Simulation summary

At the r2SCAN+rVV10 level, monoclinic Ga7P2As3Sb2 (Cm) shows a V/N of 23.4 Å3/atom. According to r2SCAN-L, hexagonal Nb2Mn3Pt (P63/mmc) (remark: doubtful: it includes the strain energy of another functional's geometry) has a ΔHf of -0.24 eV atom⁻¹. According to PBEsol+SOC, triclinic Cd2NiC10N4O8H14Cl4 (P-1) has a magnetic moment per atom of 0.05 Bohr magnetons per atom. At the r²SCAN level, hexagonal BaCo2Si (P63/mmc) (-2.4% biaxial strain parallel to (0001)) shows a magnetic moment per atom of 0.79 Bohr magnetons per atom. At the GGA-PBEsol level, rhombohedral InYPo2 (R-3m) shows a V/N of 34.1 Å3/atom. At the OFR2 level, orthorhombic Pd2Pt6In (Imm2) (+2.25% biaxial strain parallel to (100)) shows a density of electronic states g(E) within roughly 0.2 eV on either side of the Fermi level of 1.010 states/eV per atom. According to SCAN, tetragonal La5As4Sb (I4/mmm) (+0.75% biaxial strain parallel to (001)) has a density of electronic states g(E) within roughly 0.2 eV on either side of the Fermi level of 0.054 states/eV per atom. At the MACE-MPA-0 (machine-learned potential) level, orthorhombic EuSe2 (europium diselenide) (Immm) (remark: without LO-TO splitting) shows a top zone-centre optical mode of 263 cm-1. According to r²SCAN, orthorhombic Al4GeO4 (Cmc21) has a calculated minimum direct energy gap of 3.055 eV. According to PBEsol+D3(BJ), tetragonal MgCu2F12 (P-4m2) has a calculated band gap Eg of 0.00 eV. At the PET-MAD-S 1.6 (machine-learned potential) level, YAu2Al2 (I4/mmm) shows a ΔHf of -0.77 eV atom⁻¹. At the MGGAC level, monoclinic InBNP (C2/m) (remark: doubtful) shows an electron effective mass of 0.56 m_e. At the r²SCAN level, trigonal Pt2ZnGa2 (P-3m1) shows a density of electronic states g(E) within roughly 0.2 eV on either side of the Fermi level of 0.272 states/eV per atom, a GH of 48.85 GPa, a Young's modulus E in the Hill approximation of 132.7 GPa, an elastic tensor component C11 of 214.6 GPa, an elastic tensor component C12 of 117.4 GPa and an elastic tensor component C13 of 120.8 GPa. According to GGA-PBEsol, a 2D slab of InSiTe3 has a hole effective mass (harmonic mean over directions) of 0.302 m_e. According to r2SCAN+D3(BJ), monoclinic CH3BCl5NSi (P21/m) (remark: doubtful) has an electron effective mass of 2.95 m_e. According to WC, cubic TiVO3 (Pm-3m) (remark: not the ground state) has a magnetic moment per atom of 0.60 Bohr magnetons per atom. According to PET-OMat-S (machine-learned potential), rhombohedral Sc2Rh4ZnAl (R-3m) (with the lattice vectors of Sc2Rh4ZnSn) has an elastic tensor component C44 of 58.87 GPa, a Poisson's ratio (Voigt–Reuss–Hill average) of 0.293, a longitudinal wave velocity of the polycrystalline aggregate of 5.086 km/s, a vt (polycrystal) of 2.750 km/s and a Debye temperature derived from elastic moduli of 362.9 K. At the r²SCAN level, cubic MgSiCo2 (Fm-3m) shows a V/N of 11.2 Å3/atom. According to r²SCAN, trigonal Ga6P2AsSb3 (P3m1) has a ΔHf of -0.29 eV atom⁻¹. According to vdW-DF2, monoclinic HfSSe (C2/m) (pressure: 3 GPa) has a hole effective mass (harmonic mean over directions) of 0.448 m_e. According to AM05, Ta3Zr2Fe2 (C2/m) (+2.4% biaxial strain in the (001) plane) has a density of electronic states g(E) within roughly 0.2 eV on either side of the Fermi level of 1.034 states/eV per atom. At the r2SCAN+D3(BJ)-ATM level, tetragonal ZrTaRu2 (P4/mmm) (ε_[100] = -1.2%, uniaxial) shows a calculated band gap Eg of 0.00 eV. According to r²SCAN, FePd8 (I4/mmm) (spins ferromagnetic) has a lattice parameter along the a axis of 8.262 Å, a cell length c of 3.884 Å, a crystallographic density Dx of 11.37 g/cm³ and a mean nearest-neighbour distance of 2.708 Å. According to PET-OMat-S+D3(BJ) (machine-learned potential), CaGa2SSe3 (P1) has a bulk modulus B0 of 29 GPa. At the r2SCAN-L level, rhombohedral InNi4Ga3 (R-3m) shows a density of electronic states g(E) within roughly 0.2 eV on either side of the Fermi level of 0.445 states/eV per atom. According to TPSS, orthorhombic Fe3Pd3Mn2 (Pmmm) (remark: not the ground state) has a density of electronic states g(E) within roughly 0.2 eV on either side of the Fermi level of 0.932 states/eV per atom, a spin polarisation in the vicinity of the Fermi level of -59.20 % and a highest spin magnetic moment among all atomic sites of 3.511 μ_B. According to GGA-PBEsol, CaAu4P2 (R-3m) has a ΔHf of -0.28 eV atom⁻¹. According to HSE06, tetragonal KRb3Li4Te4 (I4mm) (-1.5% (001) biaxial strain, out-of-plane dimension fixed) has a mean nearest-neighbour distance of 3.094 Å, a minimum first-shell distance around Rb of 3.613 Å and a maximum first-shell bond length around rubidium of 3.745 Å. According to r²SCAN, wolframite indium orthoniobate (ε_[100] = -0.8%, uniaxial) has a strain energy of 0.388 meV per atom and a σ (uniaxial, tension positive) of -1.163 GPa. At the rev-vdW-DF2 level, trigonal H2Zn2O3 (P-3m1) shows a crystallographic density Dx of 4.846 g/cm³, a mean nearest-neighbour distance of 1.469 Å, a lattice parameter along the a axis of 3.136 Å, a cell length c of 7.271 Å and a Zn-site bond length averaged over the 6 nearest neighbours of 2.141 Å. At the MACE-MPA-0 (machine-learned potential) level, rhombohedral TaV3O8 (R-3) (with the lattice vectors of TaIr3O8) shows an elastic tensor component C11 of 245.8 GPa, an elastic tensor component C12 of 209.4 GPa, an elastic tensor component C13 of 177.1 GPa, an elastic tensor component C33 of 136.8 GPa and an elastic tensor component C44 of 63.67 GPa. According to GGA-PBEsol, hexagonal HfCo3B2 (P6/mmm) has a V/N of 9.9 Å3/atom. Experiment gives HfCo3B2 (P6/mmm) a volume of 10.27 Å³/atom (diffraction).